Computed values

Sr4SeS2Te (Pmmm) was studied in DFT (PBEsol), where its low-frequency dielectric constant equals 14.2.

SrGeF6 (Fm-3m) was studied in DFT (PBEsol) (remark: doubtful), where its orientationally averaged effective hole mass (harmonic average) equals 6.340 m₀.

delta′-NbN (P63/mmc) (+1% (11-20) biaxial strain, out-of-plane dimension fixed) was studied in HSE06 hybrid DFT, where its electronic density of states near the Fermi level (within about 0.2 eV) equals 0.129 states/eV per atom, its strain energy equals 5.414 meV per atom and its avg. in-plane stress (+ = tension) equals 8.195 GPa.

Mg2SbAsO6 (Cmcm) was studied in DFT-LDA, where its average ε∞ equals 3.515 and its zero-frequency electronic refractive index (directional average) equals 1.875.

Within DFT (PBEsol), TaAlCu4 (F-43m) is found to have a calculated VBM–CBM gap of 0.00 eV.

Within PET-OMAD-S (machine-learned potential), Ga2AlNAs2 (P3m1) (remark: without LO-TO splitting) is found to have an ω_max(Γ) of 556 cm⁻¹.

Within SCAN+rVV10, CaAl2SiGeO8 (P3) is found to have a CaAl2Si2O8–CaAl2Ge2O8 mixing energy (P-3 endmembers as reference) of 5.625 meV per atom.

Within vdW-DF2, InSe (C2/m) (-4.5% strain along the [001] axis, no transverse cell relaxation) (remark: without LO-TO splitting) is found to have an ω_max(Γ) of 195 cm⁻¹. Experimentally, unstrained InSe (gamma (layered), R3m) has a highest zone-centre phonon of 227 cm⁻¹ (Raman).

Ti3Te2 (I4/mmm) was studied in BEEF-vdW, where its cell volume per atom equals 22.6 Å^3/atom.

ZrPtCoZn (I-4m2) was studied in WC, where its calculated VBM–CBM gap equals 0.00 eV.

Fe4Ir (I4/m) (+3% uniaxial strain along [110]) was studied in HSE06 hybrid DFT, where its electronic density of states near the Fermi level (within about 0.2 eV) equals 0.352 states/eV per atom, its near-EF spin polarization equals -35.69 %, its largest atomic spin magnetic moment equals 3.227 μ_B, its strain energy equals 5.208 meV per atom and its uniaxial tensile stress (negative in compression) equals 4.321 GPa.

Within HSE06 hybrid DFT, MoSi (P213) (at the lattice parameters of VSi) (remark: without LO-TO splitting) is found to have an ω_max(Γ) of 513 cm⁻¹.

Cu3Au-type MnNi3 (-1.6% (001) biaxial strain) was studied in r2SCAN meta-GGA, where its D_calc equals 8.718 g/cm³, its average nearest-neighbor distance equals 2.469 Å, its minimum distance from Ni to its nearest neighbors equals 2.469 Å, its longest Ni–neighbour distance in the first coordination sphere equals 2.511 Å and its relative change in the (001) interplanar spacing equals 1.750 %.

Within HSE06 hybrid DFT, AgScGeO4 (I-4) is found to have a calculated VBM–CBM gap of 3.59 eV.

Within vdW-DF3-opt1, BaZnGa (P63/mmc) is found to have a cell volume per atom of 27.4 Å^3/atom.

MgTiO3 (Cmc21) was studied in HSE12, where its calculated VBM–CBM gap equals 4.63 eV. When MgTiO3 (R-3) is measured, the band gap is 3.7 eV (298 K).